According to DFT (PBE), Sr₂ZrTiO₆ (space group P4/mmm, no. 123) (at 10 GPa) has a lowest optical phonon at the zone centre (negative if imaginary) of -219.9 cm⁻¹.

At the r2SCAN+rVV10 level, Ni₃Pd (space group Fm3̄m, no. 225) shows a net magnetic moment of 0.6 μB/atom. In the lab, Ni0.75Pd0.25 (alloy, Fm-3m) shows a saturation moment per atom of 0.59 μB.

At the rev-vdW-DF2 level, TiTaSeTe₃ (space group P3m1, no. 156) shows a formation energy of -0.6 eV/atom.

At the GLLB-SC level, MoSeTe (space group P6̄m2, no. 187) (+1.2% equibiaxial strain in (0001)) shows a calculated smallest direct gap of 0.595 eV.

At the DFT (PBEsol) level, Li₂TaNbO₆ (space group R3, no. 146) (-1.5% equibiaxial strain in (112̄0)) shows a volume of 10 Å³/atom.

At the DFT (PBEsol) level, Zr₃Ga₂ (space group P4/mbm, no. 127) (biaxially strained by +1.5% in the (001) plane, cell otherwise fixed) shows a density of states within about 0.2 eV of the Fermi level of 1.102 states/eV per atom and a mean in-plane stress, positive in tension of 3.806 GPa.

According to DFT (LDA), ZrHfCN (space group R3m) (on the lattice of ZrTaCN) has a density of states within about 0.2 eV of the Fermi level of 0.222 states/eV per atom and a mean Fermi velocity of 8.975 10⁵ m/s.

According to DFT (PBE), Ta₂VN₃ (space group P6̄, no. 174) has a volume of 11 Å³/atom.

At the MACE-MPA-0 (machine-learned potential) level, HgZn₃Se₂Te₂ (space group Pm, no. 6) (remark: without LO-TO splitting) shows a highest zone-center phonon frequency of 194 cm-1.

According to EAM (force field), Mo4Ag (space group Fmmm) (remark: without LO-TO splitting) has a highest zone-center phonon frequency of 275 cm-1.

At the DFT (LDA) level, ScSi2TaO8 (space group I-4m2) shows a volume of 10 Å³/atom.

At the DFT (PBE) level, Cd₄SeTe₃ (space group P4/mmm, no. 123) shows an elastic constant C33 of 85.38 GPa, an elastic constant C44 of 19.02 GPa, a Poisson's ratio (Hill average) of 0.302, a longitudinal speed of sound in a polycrystal of 3.418 km/s, a transverse speed of sound in a polycrystal of 1.820 km/s and an elastic Debye temperature of 199.8 K.

According to DFT (PBEsol), VHfCN (space group R3m) has a lattice constant a of 3.076 Å, a lattice constant c of 14.93 Å, a density of 10.40 g/cm³ and a mean distance to the nearest neighbour of 2.136 Å.

According to DFT (LDA), tetradymite-type Sb₂SeTe₂ (space group R3̄m, no. 166) (+3.6% [0001] uniaxial strain) (remark: without LO-TO splitting) has a highest zone-center phonon frequency of 183 cm-1. When unstrained Sb2SeTe2 (rhombohedral tetradymite-type, R-3m) is measured, the highest zone-centre phonon is 168 cm⁻¹ (300 K, polarised micro-Raman).

At the DFT (r2SCAN) level, Ru (space group Fm-3m) shows a volume of 14 Å³/atom. When Ru (P63/mmc) is measured, the volume is 13.57 Å³/atom (diffraction).

According to PET-OMat-S (machine-learned potential), ZnSe (space group P4₂/mnm, no. 136) has an elastic constant C44 of 20.52 GPa, a Poisson's ratio (Hill average) of 0.333, a longitudinal speed of sound in a polycrystal of 4.010 km/s, a transverse speed of sound in a polycrystal of 2.007 km/s and an elastic Debye temperature of 229.7 K. Experimentally, ZnSe (F-43m) has a Poisson's ratio of 0.28 (polycrystal, CVD), a longitudinal speed of sound of 4.58 km/s, a transverse speed of sound of 2.46 km/s and a Debye temperature of 276 K (calorimetric, T→0 limit from published cryogenic heat capacities).